Simulation summary

Calculations on a S_Cl center in CsICl6 in No. 166 (sublattice concentration 1/24) with DD-RSH-CAM (remark: doubtful) yield a computed maximum gap around the Fermi energy of 2.828 eV.
With r2SCAN meta-GGA, we obtain for a Ta_Nb center in NbScO4 in No. 30 (sublattice concentration 1/8) a computed maximum gap around the Fermi energy of 3.814 eV and a computed electronic gap between occupied and empty levels of 3.814 eV. As measured, undoped NbScO4 (monoclinic wolframite-type, P2/c) has a band gap of 4.8 eV (powder, UV-vis diffuse reflectance).
Calculations on Ir substituting for Sn in Ca2SnO4 in Pbam (1 in 4) with SCAN+rVV10 yield a computed maximum gap around the Fermi energy of 1.095 eV and a computed electronic gap between occupied and empty levels of 0.633 eV. In the lab, undoped Ca2SnO4 (Pbam) shows a band gap of 5.05 eV.
Calculations on Fe substituting for Al in AgAlO2 in P63/mmc (1 in 8) with HSE06 hybrid DFT yield a computed maximum gap around the Fermi energy of 2.705 eV, a computed electronic gap between occupied and empty levels of 2.705 eV, a net spin magnetization integrated over the cell of 5 μB and a largest local spin magnetic moment μ_spin of 4.160 μB. In experiments on undoped AgAlO2 (β, cristobalite type), the band gap is 2.83 eV.
Calculations on Mg3BN3 in No. 123 with HSE06 hybrid DFT yield a computed maximum gap around the Fermi energy of 1.255 eV and a computed electronic gap between occupied and empty levels of 1.255 eV.
With r2SCAN meta-GGA, we obtain for Br substituting for O (4-fold site) in BaSiP2O8 in C2/m (1 in 24) (remark: doubtful) a computed maximum gap around the Fermi energy of 2.074 eV.
Calculations on InAgGeSe4 in No. 82 with TPSSh yield a computed maximum gap around the Fermi energy of 1.680 eV and a computed electronic gap between occupied and empty levels of 1.680 eV. In the lab, InAgGeSe4 (tetragonal) shows a band gap of 1.58 eV.
With DFT-LDA, we obtain for a V_O× center (site 2 of 2) in ScMg2SbO6 in No. 146 (40-site supercell) a computed maximum gap around the Fermi energy of 1.859 eV and a computed electronic gap between occupied and empty levels of 1.859 eV.
Calculations on an As_P center in Au2RbPSe4 in No. 23 (sublattice concentration 1/4) with HSE06 hybrid DFT yield a computed maximum gap around the Fermi energy of 1.774 eV and a computed electronic gap between occupied and empty levels of 1.774 eV.
Calculations on Sb3O4Cl in No. 13 with SCAN yield a computed maximum gap around the Fermi energy of 3.245 eV and a computed electronic gap between occupied and empty levels of 3.245 eV.
Calculations on a H_i× center in HfGaCr3Se8 in No. 160 (26-site supercell) with HSE06 hybrid DFT (remark: doubtful: the moment doesn't fit the electron count, so bands are partly filled on this k-mesh) yield a computed maximum gap around the Fermi energy of 0.422 eV, a computed electronic gap between occupied and empty levels of 0.000 eV, a net spin magnetization integrated over the cell of 18.25 μB and a largest local spin magnetic moment μ_spin of 3.233 μB.
With TASK, we obtain for β-Y2Si2O7 in No. 12 a computed maximum gap around the Fermi energy of 7.161 eV and a computed electronic gap between occupied and empty levels of 7.161 eV.
With B3LYP, we obtain for La3Si2N3O4 in No. 119 a computed maximum gap around the Fermi energy of 2.736 eV and a computed electronic gap between occupied and empty levels of 2.736 eV.
With HSE12, we obtain for GaIn2P3 in No. 31 a computed maximum gap around the Fermi energy of 1.933 eV and a computed electronic gap between occupied and empty levels of 1.933 eV.
Calculations on chalcopyrite GaAgS2 in No. 122 with DD-RSH-CAM yield a computed maximum gap around the Fermi energy of 2.716 eV and a computed electronic gap between occupied and empty levels of 2.716 eV. In the lab, it shows a band gap of 2.73 eV (direct).
With HSE06 hybrid DFT, we obtain for SnHf2Pb3O9 in No. 156 a computed maximum gap around the Fermi energy of 4.207 eV and a computed electronic gap between occupied and empty levels of 4.207 eV.
With HSE06 hybrid DFT, we obtain for a neutral Cu-on-In antisite in CuInSiSe4 in I-4 (35-atom cell) a computed maximum gap around the Fermi energy of 1.885 eV and a computed electronic gap between occupied and empty levels of 0.000 eV.
With RS-DDH, we obtain for a Pt_Cu center in Cu2MgSiS4 in No. 31 (Pt doping level: 12.5%) a computed maximum gap around the Fermi energy of 1.643 eV, a computed electronic gap between occupied and empty levels of 1.333 eV, a net spin magnetization integrated over the cell of 1 μB and a largest local spin magnetic moment μ_spin of 0.398 μB. In the lab, undoped Cu2MgSiS4 (orthorhombic, Pmn21) shows a band gap of 3.2 eV.
With optPBE-vdW, we obtain for Bi4Si3O12 in I-43d a computed maximum gap around the Fermi energy of 4.141 eV and a computed electronic gap between occupied and empty levels of 4.141 eV. As measured, it has an optical gap of 4.35 eV (single crystal, transmission cut-off wavelength).
Calculations on a Li_i× center in FePO4 in No. 2 (36-site supercell) with r2SCAN meta-GGA yield a computed maximum gap around the Fermi energy of 2.010 eV and a computed electronic gap between occupied and empty levels of 0.000 eV.
Calculations on an Al_V× center in VAlO4 in No. 30 (24-site supercell) with r2SCAN+rVV10 (remark: doubtful) yield a computed maximum gap around the Fermi energy of 1.314 eV.
With N12, we obtain for a neutral Ir-on-Na antisite in NaCaIrH6 in F-43m (72-atom cell) (remark: doubtful) a computed maximum gap around the Fermi energy of 0.821 eV.
Calculations on a Se_Te center in TaCu3Te4 in No. 215 (sublattice concentration 1/16) with HSE06 hybrid DFT yield a computed maximum gap around the Fermi energy of 1.739 eV and a computed electronic gap between occupied and empty levels of 1.739 eV.
Calculations on a V_O× center (site 2 of 4) in Ti2HfMgO7 in No. 5 (33-site supercell) with r2SCAN+rVV10 yield a computed maximum gap around the Fermi energy of 3.165 eV and a computed electronic gap between occupied and empty levels of 1.103 eV.
With r2SCAN meta-GGA, we obtain for an In_Cd center (site 1 of 3) in Zn2HgCd3S6 in No. 156 (sublattice concentration 1/12) a computed maximum gap around the Fermi energy of 0.920 eV and a computed electronic gap between occupied and empty levels of 0.000 eV.
Calculations on a Lu_La center in MnLa2BaS5 in No. 140 (sublattice concentration 1/8) with r2SCAN meta-GGA (remark: not the ground state) yield a computed maximum gap around the Fermi energy of 0.927 eV and a computed electronic gap between occupied and empty levels of 0.927 eV.
With HSE06 hybrid DFT, we obtain for an Ag_Hg center in HgMg2Se3 in No. 9 (sublattice concentration 1/6) a computed maximum gap around the Fermi energy of 2.012 eV and a computed electronic gap between occupied and empty levels of 0.000 eV.
With HSE06 hybrid DFT, we obtain for a Sn_S center in PtS in No. 84 (sublattice concentration 1/16) a computed maximum gap around the Fermi energy of 0.947 eV and a computed electronic gap between occupied and empty levels of 0.947 eV. As measured, undoped PtS (tetragonal, B17, P42/mmc) has an optical gap of 0.8 eV (polycrystal).
Calculations on CdHg2Te3 in Pm with HSE06 hybrid DFT yield a computed maximum gap around the Fermi energy of 0.388 eV and a computed electronic gap between occupied and empty levels of 0.388 eV.
Calculations on SnGeBi2Te5 in No. 160 with HLE16 yield a computed maximum gap around the Fermi energy of 0.331 eV and a computed electronic gap between occupied and empty levels of 0.331 eV.
Calculations on a S_O center (5-fold site) in CrLiRbO4 in No. 173 (sublattice concentration 1/24) with DD-r2SCANH yield a computed maximum gap around the Fermi energy of 5.214 eV and a computed electronic gap between occupied and empty levels of 5.214 eV.
Calculations on a V_Se× center (site 1 of 3) in Sn4CaSe5 in No. 71 (30-site supercell) with HISS (remark: doubtful: the k-mesh, or the interpolation on it, may be too coarse) yield a computed maximum gap around the Fermi energy of 0.420 eV and a computed electronic gap between occupied and empty levels of 0.420 eV.